Calculated properties

Crystal	Symmetry	Case	Theory	Remark	Calculated band gap [eV]	experimental value
Ba3Sc4O9	R-3, rhombohedral	-	HSE	doubtful: the cell's symmetry or starting geometry may have kept it from a lower structure	4.97	-
B2ClBr5	Pm	at 8 GPa	M06	-	4.93	-
ordered Si0.5Ge0.125Sn0.375	Pmm2, orthorhombic	(010) in-plane biaxial strain of +0.8%	GGA-PBEsol	-	0.00	-
LiAlSn2O6	R3, rhombohedral	-	ωB97X	-	9.27	-
HfLiZn	P-6m2, hexagonal	-	HSE	-	0.00	-
TiNbAl2	P4/mmm, tetragonal	-	r²SCAN	-	0.00	-
Ag2CdGeS4	I-4	-	HSE12	-	2.29	Ag2CdGeS4 (Pna21): band gap = 2.32 eV (UV/vis/NIR diffuse reflectance)
WMo2Se2Te4	P-6m2, hexagonal	(0001) in-plane biaxial strain of -4.5%	DFT-LDA	doubtful: the gap is so narrow that the bands may be crossed or inverted	0.10	-
Hg3Se2Te	P3m1, trigonal	lattice fixed to that of Cd3Se2Te	LC-ωPBE	-	3.80	-
Cs4Sn3PbSb4	P3m1	-	evGW@r2SCAN	-	0.32	-
C15b MgSnCu4	-	-	HSE	-	0.00	-
ordered NbNiSi0.25Ge0.75	I4mm, tetragonal	+1.5% [110] uniaxial strain	GGA-PBEsol	-	0.00	-
Al8P5Sb3	Pm	+0.75% biaxial strain in the (010) plane	HSE	-	1.03	-
Zn8AgAu	P2/m, monoclinic	lattice fixed to that of Ni8AgAu	HSE	-	0.00	-
GeP	P-3m1, trigonal	lattice fixed to that of SiP	DFT-LDA	-	0.00	unstrained GeP (C2/m): band gap = 0.9 eV
SnGe3	R3m	+0.5% biaxial strain in the (0001) plane	HSE	-	0.00	-
ordered Ti3Al0.5In0.5N	Fm-3m, cubic	-	DFT-LDA	-	0.00	-
Hf2Ti2CN3	P4mm, tetragonal	-	r²SCAN	-	0.00	-
CdPbF6	R-3, rhombohedral	-	HSE	doubtful: it relaxed to a cell whose proportions differ from the given one's by over 8%	4.26	-
ordered Hg0.8Zn0.2Se0.4Te0.6	R3m, rhombohedral	(11-20) in-plane biaxial strain of -1%	HSE	-	0.00	-
ScCo4Zn	F-43m	+4.5% uniaxial strain along [111]	HSE	-	0.00	-
TaAgAl	I4mm, tetragonal	-	HSE	-	0.00	-
SbTaO4	I41/a, tetragonal	-	WC	-	2.35	SbTaO4 (phase not stated): band gap = 3.7 eV (powder)
GdCuOSe	P4/nmm	+0.75% uniaxial strain along [100]	HSE	-	2.27	-
half-Heusler TiCoAs	F-43m, cubic	-	B1WC	-	2.04	-
Cs3F2Br	P-3m1, trigonal	(10-10) biaxial strain, ε_∥ = -4.5%, ε_⊥ = 0	HSE	-	5.74	-
Ag2ZnSnS4	I-42m	+1% biaxial strain in the (110) plane, other dimensions held	DFT-LDA	doubtful: the gap is so narrow that the bands may be crossed or inverted	0.03	-
TaNb2C2	P4/mbm	-	r²SCAN	-	0.00	-
ScSbO4	Cmmm, orthorhombic	(010) biaxial strain, ε_∥ = -3%, ε_⊥ = 0	r2SCAN0	-	5.26	-
V3B4	Immm	-2% uniaxial strain along [100]	SOGGA11	-	0.00	-
Cu2ZnHfS4	I-42m, tetragonal	-	HSE12s+SOC	-	2.53	-
Li2AuAs	P63/mmc, hexagonal	-	HSEsol	-	0.00	-